GFN1-xTB (tight binding) predicts that AlB7N8 [Imm2] (remark: doubtful: it relaxed to a cell whose proportions differ from the given one's by over 8%) has a harmonic mean of the directional hole effective masses of 1.526 m0.
rev-vdW-DF2 gives PbSiC2 [Pmm2] (at a pressure of 1 GPa) an a-axis lattice constant of 2.679 Å, a lattice constant b of 3.132 Å, a unit-cell parameter c of 7.379 Å, a density of 6.954 g/cc, a mean NN distance of 1.899 Å and a shortest bond length from C to its first coordination sphere of 1.506 Å.
PET-MAD-S 1.6 (machine-learned potential) predicts that Tl3AsSe3 [R3m] (at 1 GPa) has an average volume per atom of 28.9 Å³/atom. In the lab, Tl3AsSe3 (R3m) at ambient pressure shows a volume of 28.50 Å³/atom (diffraction).
PBEsol predicts that Ge2HfN4 [Pm] has a calculated electronic band gap of 1.55 eV.
LDA gives MnFe2 [P-3m1] (-4.5% biaxial strain in the (0001) plane) an average volume per atom of 9.1 Å³/atom.
PBEsol gives BaPbHf2O6 [Pmm2] a me* of 0.93 m0.
LAK gives Cd4SnS3Te2 [I4mm] an average DOS within approximately ±0.2 eV of the Fermi level of 0.134 states/eV per atom.
PBEsol gives CoNi2RhAl4 [Imma] an average DOS within approximately ±0.4 eV of the Fermi level of 0.518 states/eV per atom, a near-EF spin polarization of 2.61 %, a largest local spin magnetic moment μ_spin of 0.412 Bohr magnetons and a configurational energy (Pmmm ordering taken as zero) of 11.21 meV/atom.
PBEsol predicts that orthorhombic strontium fluoride has an average volume per atom of 14.5 Å³/atom. In experiments on SrF2 (Fm-3m), the volume is 15.54 Å³/atom (diffraction).
PBE predicts that Cd4SeTe3 [P3m1] (+2% biaxial strain in the (0001) plane) has a harmonic mean of the directional hole effective masses of 0.135 m0, a total energy per atom referenced to zero strain of 5.550 meV/atom and a half-trace of the in-plane stress tensor (compression negative) of 1.237 GPa.
PBE predicts that InGaO3 [Cm] (+3% biaxial strain in the (100) plane) has a maximum first-shell Ga–neighbour separation r_max of 2.188 Å and a strain component in the direction normal to (100) of -4.375 %.
mBJ predicts that Ta3VO10 [Pm] has a calculated electronic band gap of 1.39 eV.
r2SCAN predicts that BAlAs2 [P-3m1] has an average DOS within approximately ±0.2 eV of the Fermi level of 0.333 states/eV per atom and a mean magnitude of the group velocity on the Fermi surface of 9.347 10⁵ m/s.
PET-OMat-S (machine-learned potential) gives CaMnSO2 [P4/mmm] a bulk modulus B of 86 GPa.
PET-OMat-S+D3(BJ) (machine-learned potential) gives LuCuPI [P3m1] an E_form of -0.65 eV atom⁻¹.
TPSS gives c-boron nitride a me* of 0.37 m0.
HSE06@PBE gives wurtzite cadmium sulfide a calculated Eg (direct) of 2.044 eV. Experimentally, CdS (P63mc) has a band gap of 2.41 eV.
PBE predicts that TiPdSi2 [P4/mmm] has an E_form of -0.50 eV atom⁻¹.
r2SCAN+D3(BJ) gives ordered Ta0.5Nb0.5C [R-3m] ((0001) biaxial strain, ε = -1.5%) an average DOS within approximately ±0.2 eV of the Fermi level of 0.318 states/eV per atom, a mean magnitude of the group velocity on the Fermi surface of 7.930 10⁵ m/s, a total energy per atom referenced to zero strain of 10.25 meV/atom and a half-trace of the in-plane stress tensor (compression negative) of -10.25 GPa.
LAK predicts that Cd5ZnSSe5 [Cm] (under uniaxial strain of +2.4% in the [010] direction) has a me* of 0.13 m0.
HSE06@PBE gives Lu2Ge2O5 [P-3m1] a calculated Eg (direct) of 1.942 eV.
LDA predicts that Co2Ni [Cm] (under uniaxial strain of +3% in the [001] direction) has an average DOS within approximately ±0.2 eV of the Fermi level of 0.984 states/eV per atom, a near-EF spin polarization of -69.31 % and a largest local spin magnetic moment μ_spin of 1.711 Bohr magnetons.
PW91 gives Ta3NiC4 [Immm] an average DOS within approximately ±0.2 eV of the Fermi level of 0.404 states/eV per atom.
vdW-DF2 predicts that MgTe3 [P-421m] has an E_form of -0.27 eV atom⁻¹.
HSE06@PBE predicts that PbB2SiO6 [R-3] (lattice parameters set to PbB2GeO6 values) has a calculated Eg (direct) of 6.027 eV.
PBEsol predicts that Mg6S5Te [P3m1] (remark: doubtful) has a total (electronic + ionic) dielectric constant of 7.1.
MACE-MPA-0 (machine-learned potential) predicts that ordered TiGa0.5Al0.5 [P4/mmm] has an average volume per atom of 15.9 Å³/atom.
LDA gives HfZr2Nb2N5 [I4mm] (at 20 GPa) an average DOS within approximately ±0.2 eV of the Fermi level of 0.318 states/eV per atom.
PBE+U gives Na5EuNbAs4 [Cc] a net spin moment of 0.00 μB/atom.
PBE+D3 predicts that Na4PNI2 [P3m1] (remark: doubtful: it includes the strain energy of another functional's geometry) has an E_form of -0.80 eV atom⁻¹.
PBE predicts that tantalum pentoxide (Ta2O5) [Cmmm] has a lowest optical phonon frequency at Γ (imaginary shown as negative) of -28.09 cm-1 and an average electronic part of the relative permittivity of 5.455. Measurements on Ta2O5 (phase not stated) find an electronic permittivity of 4.8.
r2SCAN gives magnesium cobaltite (MgCo2O4) [Pmmn] (-3.6% equibiaxial strain in (100), other strain components zero) a me* of 1.20 m0.